Calculated properties

Formula, Symmetry, Case, Method, Average volume per atom [Å³/atom], experiment
ordered AlTe0.5Se0.25S0.25, P3m1, -, DFT (LDA), 26.2, -
PtAgCu3, Cm, -, DFT (PBE), 13.9, -
Cu2HgSiSe4, I-4, at 1 GPa, PBE+D3, 22.8, -
Mg3MnO4, Pm-3m, +1% biaxial strain in the (001) plane, PET-OMat-S (machine-learned potential), 10.3, -
ordered Ge0.2Si0.8, Cm, -, GFN1-xTB (tight binding), 22.4, -
Pb2TiSnO6, Pmm2, -0.75% biaxial strain in the (001) plane, SevenNet-l3i5 (machine-learned potential), 13.9, -
Cu4CoNiSn2, Amm2, -1.2% uniaxial strain along [001], DFT (LDA), 12.8, -
Ti2TaRu3, P4/mmm, -, SevenNet-l3i5 (machine-learned potential), 15.2, -
Hf2Si3CGe4, R3m, -, PET-MAD-S 1.6 (machine-learned potential), 17.8, -
lanthanum aluminum oxide, P-3m1, -, MACE-MPA-0 (machine-learned potential), 12.7, LaAlO3 (Pm-3m): volume 11.08 Å³/atom (diffraction)
Na2CrF5, C2/c, -, PBE+U, 13.9, -
VCr3Si4, R3, -, PW91, 12.5, -
SrNi2As2, I4/mmm, +3% biaxial strain in the (001) plane, DFT (r2SCAN), 18.1, -
HAsS3, R-3, -, PBE+D3(BJ), 16.2, -
GeSi2N4, P21/m, -2.4% biaxial strain in the (001) plane, GFN1-xTB (tight binding), 11.5, -
MoPt2-type VNi2, -, +3% uniaxial strain along [100], PET-OMAD-S (machine-learned potential), 11.1, unstrained VNi2 (Immm): volume 11.57 Å³/atom (diffraction)